PBEsol+U gives an ultrathin sheet of MoWO6 (+1.5% biaxial strain in its plane) a calculated minimum vertical band gap of 1.206 eV. Experiment gives unstrained GeO2 (rutile, P42/mnm) a band gap of 4.68 eV (10 K, optical absorption). HSE06@PBE gives cristobalite-type GeO2 (space group P4_12_12, no. 92) (+1.6% biaxial strain in the (110) plane) a calculated minimum vertical band gap of 5.298 eV. Experimentally, MgCsI3 (P63/mmc) has a band gap of 4.8 eV (CsNiCl3 type, approximate value). r²SCAN+rVV10 gives MgCsI3 (space group P6_3/mmc, no. 194) a calculated minimum vertical band gap of 3.776 eV. HSEsol predicts that AlGaIn2O6 (space group R3, no. 146) has a calculated minimum vertical band gap of 3.486 eV.